PtAg₂TlBr₈ [P1̄] by r2SCAN+rVV10 → enthalpy of formation -0.42 eV per atom
Ir4Ge5 [P-4c2] by r²SCAN → enthalpy of formation -0.35 eV per atom
Al₇Pd₄Ca₃ [C2/m] by r²SCAN → enthalpy of formation -0.69 eV per atom
Nb₂CuSrO₆F [I4̄m2] by r²SCAN → enthalpy of formation -2.79 eV per atom
Ti₃CoSe₆ [R3̄] by r²SCAN → enthalpy of formation -1.16 eV per atom
NiMnV₆ [Pm3̄] by r²SCAN → enthalpy of formation -0.12 eV per atom
Pt₆Ni₅W [Immm] by r²SCAN → enthalpy of formation -0.19 eV per atom
Cu3Au-type Au₃Pd by r²SCAN → enthalpy of formation -0.09 eV per atom [experiment: Au3Pd (alloy, Fm-3m): formation enthalpy = -32 kJ/mol, or -0.082 eV/atom (298 K, direct reaction calorimetry)]
InLiFr₂Sb₂ [Ibam] by r2SCAN+rVV10 → enthalpy of formation -0.62 eV per atom
Ga₃Ge [Pm3̄m] by r²SCAN → enthalpy of formation 0.25 eV per atom
Ga₃Nb₂Ti₄C₃ [C2/c] by r²SCAN → enthalpy of formation -0.79 eV per atom
CuRuCaGe₂ [I4̄m2] by r²SCAN → enthalpy of formation -0.42 eV per atom
Remeika phase Sn₁₃Co₄Pr₃ by r²SCAN → enthalpy of formation -0.28 eV per atom
SnPt₄Y₂Si₃ [P4̄m2] by r²SCAN → enthalpy of formation -1.05 eV per atom
C9H6IN [P21/c] by r2SCAN+rVV10 → enthalpy of formation 0.06 eV per atom
La4SiAsSe2 [P2/m] by r2SCAN+rVV10 → enthalpy of formation -1.85 eV per atom
In₂Ti₆N [P3̄m1] by r²SCAN → enthalpy of formation -0.66 eV per atom
PuCa₂BaCl₈ [P2/m] by r2SCAN+rVV10 → enthalpy of formation -2.66 eV per atom
Cr₂Sr₃O₈ [P1] by r2SCAN+U → enthalpy of formation -2.67 eV per atom
lanthanum magnesium pentaborate (LaMgB₅O₁₀) [P2₁/c] by r²SCAN → enthalpy of formation -2.91 eV per atom
Cu₂BaSi₃ [Cmcm] by r²SCAN → enthalpy of formation -0.22 eV per atom
Ag₄ScY [C2/m] by r²SCAN → enthalpy of formation -0.29 eV per atom
Cr₂PbTl₂O₈ [R3̄m] by r²SCAN → enthalpy of formation -1.65 eV per atom
GaPt₂Ni₄ [P1] by r²SCAN → enthalpy of formation -0.19 eV per atom